Formula & Space group & Method & Volume [Å³/atom] & measured \\
\hline
ThCoH2 & Cmcm & DFT-r2SCAN & 12.8 & - \\
SrNi2V2O8 & R-3 & r2SCAN+U & 11.9 & SrNi2V2O8 (I41cd): volume = 11.84 Å³/atom (diffraction) \\
Ta$_{2}$O$_{5}$ & C2/c, no. 15 & DFT-r2SCAN & 15.3 & Ta2O5 (Pmmm): volume = 12.73 Å³/atom (diffraction) \\
Y$_{7}$AlSi$_{8}$O$_{28}$ & C2, no. 5 & PBE0 & 12.5 & - \\